Simulation summary

According to DFT-PBEsol, Hg5SeTe4 (space group I-4, tetragonal) has a volume of 33 Å³ per atom.

According to DFT (r2SCAN), PtSe (space group P42/m, tetragonal) has a volume of 20 Å³ per atom.

At the DFT (r2SCAN) level, Pd9SnPb2 (space group P-3m1, trigonal) shows a volume of 17 Å³ per atom.

According to PET-OMat-S (machine-learned potential), Ta7VCr2Rh2 (space group Cm) has a volume of 16 Å³ per atom.

According to Stillinger-Weber (force field), Cd6TeS4Se (space group Cm, monoclinic) has a volume of 27 Å³ per atom.

According to SevenNet-l3i5 (machine-learned potential), Ge3Sn3Si2 (space group Cm, monoclinic) has a volume of 27 Å³ per atom.

According to DFT-PBEsol, CrPdPt2 (space group P4/mmm, tetragonal) has a volume of 14 Å³ per atom.

According to MACE-MPA-0 (machine-learned potential), LaZn3Ge (space group Fmm2, orthorhombic) has a volume of 20 Å³ per atom.

According to DFT (r2SCAN), CoPt2 (space group I41/amd, tetragonal) has a volume of 14 Å³ per atom.

According to DFT (r2SCAN), ytterbium dodecaboride (YbB12) (space group Fm-3m, cubic) has a volume of 8 Å³ per atom. In experiments on YbB12 (Fm-3m), the volume is 7.98 Å³/atom (110 K, diffraction).

At the rev-vdW-DF2 level, AlNi3Te4Br4 (space group P1, triclinic) shows a volume of 24 Å³ per atom.

At the SevenNet-0 (machine-learned potential) level, BaCaAu2Sb2 (space group C2/m) shows a volume of 29 Å³ per atom.

At the hybrid DFT (HSE06) level, Sc6As2S (space group C2/m) shows a volume of 20 Å³ per atom.

According to MACE-MPA-0 (machine-learned potential), CaRh2GaGe (space group I4mm, tetragonal) has a volume of 19 Å³ per atom.

At the DFT (r2SCAN) level, Y2Pt4InGa (space group P-3m1, trigonal) shows a volume of 19 Å³ per atom.

At the DFT-PBEsol level, Fe8Pt4NiPd (space group Amm2, orthorhombic) shows a volume of 13 Å³ per atom.

According to DFT (r2SCAN), Ca2TiPb3O10 (space group P-1, triclinic) has a volume of 14 Å³ per atom.

At the DFT (r2SCAN) level, VIn2Ga2 (space group Fmmm, orthorhombic) shows a volume of 22 Å³ per atom.

According to DFT (r2SCAN), BaSrCaPbSe4 (space group P2/m, monoclinic) has a volume of 31 Å³ per atom.

At the DFT-PBEsol level, Pd8Cd7AuBi2 (space group C2) shows a volume of 18 Å³ per atom.

At the hybrid DFT (HSE06) level, Sr5CaO6 (space group C2/m, monoclinic) shows a volume of 17 Å³ per atom.

At the MACE-MPA-0 (machine-learned potential) level, CaNiO (space group P42/mmc, tetragonal) shows a volume of 16 Å³ per atom.

At the hybrid DFT (HSE06) level, AgAu3C4N4S4 (space group P1) shows a volume of 23 Å³ per atom.

At the CHGNet 0.3.0 (machine-learned potential) level, RhPb2 (space group I4/mcm, tetragonal) shows a volume of 23 Å³ per atom. Experiment gives it a volume of 21.64 Å³/atom (diffraction).

At the DFT (r2SCAN) level, CoIrPd6Zn8 (space group I4/mmm, tetragonal) shows a volume of 14 Å³ per atom.

According to hybrid DFT (HSE06), Fe4As4Te3Se (space group P1) has a volume of 17 Å³ per atom.

At the MACE-MPA-0+D3(BJ) (machine-learned potential) level, Ga2GeS (space group I-42d, tetragonal) shows a volume of 22 Å³ per atom.

At the DFT (r2SCAN) level, Cr2Ru4BeSn (space group P4/mmm, tetragonal) shows a volume of 13 Å³ per atom.

According to MACE-MPA-0 (machine-learned potential), SiGeO4 (space group C2, monoclinic) has a volume of 15 Å³ per atom.

At the hybrid DFT (HSE06) level, Mg4Hf4SbAs3 (space group Amm2, orthorhombic) shows a volume of 21 Å³ per atom.

According to DFT (r2SCAN), Nb5Bi (space group Cmmm) has a volume of 19 Å³ per atom.

According to DFT (LDA), Ti2SnS4Te2 (space group Cm, monoclinic) has a volume of 23 Å³ per atom.